BiCu3S3 (P212121): calculated and measured properties

Volume. Calculations give 19.8 Å³/atom with rVV10, 19.36 Å³/atom with optB88-vdW, 19.96 Å³/atom with HSE06, 18.68 Å³/atom with r²SCAN+D4, 19.78 Å³/atom with PBE, 21.95 Å³/atom with B3LYP, 19.6 Å³/atom with r²SCAN0, 19.23 Å³/atom with r2SCAN, 19.91 Å³/atom with PBE0, 18.81 Å³/atom with rev-vdW-DF2, 18.59 Å³/atom with r²SCAN+rVV10, 18.94 Å³/atom with SCAN, 18.59 Å³/atom with vdW-DF3-opt2 and 18.27 Å³/atom with AM05. Experiment gives 19.26 Å³/atom (diffraction).